When cubic YMnCu4 (space group F-43m, no. 216) is calculated with r2SCAN meta-GGA, the largest atomic moment is 4.30 μB, the magnetisation is 0.58 T, the size of the spin polarisation at Fermi level is 38 % and the lead of parallel spins over the best other order is 11 meV per magnetic atom.
We ran r2SCAN meta-GGA on rhombohedral Fe3Co2Ir3 (space group R-3m, no. 166) and found that its largest atomic moment is 3.28 μB, its magnetisation is 1.84 T, its size of the spin polarisation at Fermi level is 70 % and its lead of parallel spins over the best other order is 76 meV per magnetic atom.
When monoclinic AlV7O16 (space group C2/c, no. 15) is calculated with r2SCAN+U (remark: the magnetic order is undecided), the largest atomic moment is 0.79 μB, the magnetisation is 0.00 T and the lead of parallel spins over the best other order is -1 meV per magnetic atom.
We ran r2SCAN+U on rhombohedral CaCoTi2O6 (space group R3, no. 146) and found that its largest atomic moment is 2.62 μB, its magnetisation is 0.00 T and its lead of parallel spins over the best other order is -2 meV per magnetic atom.
We ran r2SCAN meta-GGA on monoclinic YTiRuO6 (space group P21/c, no. 14) and found that its largest atomic moment is 1.40 μB, its magnetisation is 0.00 T and its lead of parallel spins over the best other order is -58 meV per magnetic atom.
We ran r2SCAN meta-GGA on tetragonal CsCo2P2 (space group I4/mmm, no. 139) (remark: the magnetic order is undecided) and found that its largest atomic moment is 0.30 μB, its magnetisation is 0.00 T, its size of the spin polarisation at Fermi level is 0.00 % and its lead of parallel spins over the best other order is -1 meV per magnetic atom.
When ZrCoSn (space group P-62m) is calculated with r2SCAN meta-GGA, the largest atomic moment is 1.33 μB, the magnetisation is 0.00 T, the size of the spin polarisation at Fermi level is 0.00 % and the lead of parallel spins over the best other order is -90 meV per magnetic atom.
When ilmenite-type MnGeO3 (space group R-3) is calculated with r2SCAN+U, the largest atomic moment is 4.16 μB, the magnetisation is 0.00 T and the lead of parallel spins over the best other order is -41 meV per magnetic atom. Experimentally, it has an ordered moment of 4.6 μB (for Mn, at 4.2 K, by neutron diffraction, on a powder).
We ran r2SCAN meta-GGA on hexagonal Mn3Ge and found that its largest atomic moment is 3.67 μB, its magnetisation is 0.56 T, its size of the spin polarisation at Fermi level is 27 % and its lead of parallel spins over the best other order is -88 meV per magnetic atom. Experimentally, Mn3Ge (P63/mmc) has an ordered moment of 2.5 μB (for Mn, roughly, at 100 K, by neutron diffraction, on a powder). Experimentally, Mn3Ge (D0_22, I4/mmm) has a saturation magnetisation of 0.09 T (298 K).
We ran r2SCAN meta-GGA on rhombohedral V6MnFe3 (space group R-3m, no. 166) and found that its largest atomic moment is 2.47 μB, its magnetisation is 0.00 T and its size of the spin polarisation at Fermi level is 0.00 %.
We ran r2SCAN+U on orthorhombic TiGeVO6 (space group Pna21, no. 33) (remark: the magnetic order is undecided) and found that its largest atomic moment is 0.77 μB, its magnetisation is 0.13 T and its lead of parallel spins over the best other order is 0.0 meV per magnetic atom.
We ran r2SCAN+U on orthorhombic AgNiVO4 (space group Pnma, no. 62) and found that its largest atomic moment is 1.69 μB, its magnetisation is 0.00 T and its lead of parallel spins over the best other order is -3 meV per magnetic atom.